Computed values

We ran r²SCAN+U+rVV10 on double perovskite Gd2O6TiZn and found that its density ρ is 7.53 g/cm^3 and its formation energy with respect to competing phases is -7 meV/atom.
We ran DFT-r2SCAN on Ag20Au15Zr in Pmm2, no. 25 and found that its density ρ is 13.72 g/cm^3, its formation energy with respect to competing phases is 53 meV/atom, its atomisation energy per atom is 3.25 eV atom⁻¹ and its DOS(E_F) is 0.32 per eV per atom.
We ran DFT-r2SCAN on the (001) surface of Hf4Rh5Ir in Cmmm and found that its surface energy per unit area is 1.9 J m-2.
When O4SnZn2 in P4122, no. 91 is calculated with r²SCAN+rVV10, the DOS effective mass of electrons m_de is 0.24 mₑ, the valence-band DOS effective mass is 10.38 mₑ, the smallest splitting between the lowest and next conduction bands near the conduction band minimum is 2.94 eV, the electron effective mass in the lightest direction is 0.25 mₑ, the m*_e along the heaviest axis is 0.25 mₑ and the splitting between the spin-up and spin-down conduction band minima is 0.00 eV. Experimentally, O4SnZn2 (Fd-3m) has an electron mass of 0.23 m_e.
When AlPdTh in P-62m, no. 189 is calculated with DFT (LDA), the K_0 is 123 GPa.
We ran DFT-HSE06 on pyrochlore Ce2Nd2O7 (remark: 4f levels left out) and found that its theoretical lowest direct bandgap is 4.00 eV and its theoretical E_g^SOC is 3.93 eV.
When MgAg2Zn in Fm-3m is calculated with r²SCAN+rVV10, the formation enthalpy is -0.1 eV atom⁻¹.
We ran DFT-r2SCAN on Mn2FeSi in F-43m and found that its magnetic moment per atom is 0.5 μB/atom.
We ran DFT-r2SCAN on PtScZn2 in Pmmn, no. 59 and found that its magnetic moment per atom is 0.0 μB/atom.
We ran DFT-r2SCAN on the (113) AlCoFe6 surface in P4/mmm, no. 123 and found that its surface energy per unit area is 2.5 J m-2.
When Al2O6Sr3 in I4/mmm, no. 139 is calculated with DFT-r2SCAN, the formation enthalpy is -3.2 eV atom⁻¹. In experiments on Al2O6Sr3 (Pa-3), the formation enthalpy is -3544.7 kJ/mol, or -3.3398 eV/atom (298 K).
When OPbSc3 in Pm-3m, no. 221 is calculated with r²SCAN+rVV10, the atomic volume is 18 A^3/atom.
We ran DFT-HSE06 on Zn2TiO4 in P4322 and found that its atomic volume is 11 A^3/atom. In the lab, it shows a volume of 10.81 Å³/atom (diffraction).
When the (112) HfIrZr surface in Pnma, no. 62 is calculated with DFT-r2SCAN, the workfunction is 4.0 eV.
When HfN2Zr2 in P-3m1, no. 164 is calculated with DFT-r2SCAN, the shear modulus μ is 61 GPa and the tensile modulus is 167 GPa.
We ran DFT-r2SCAN on S6Y5 in C2/m, no. 12 and found that its degree of elongation of the equilibrium particle shape is 1, its equilibrium crystal shape (ECS) flatness is 1, its fraction of the Wulff shape covered by the predominant {hkl} family is 66 %, its Wulff-shape surface energy Σγ_hkl A_hkl/ΣA_hkl is 0.644 J m-2, its E_form (5 nm NP) is -2.232 eV atom⁻¹ and its sphericity of the equilibrium crystal shape is 0.81.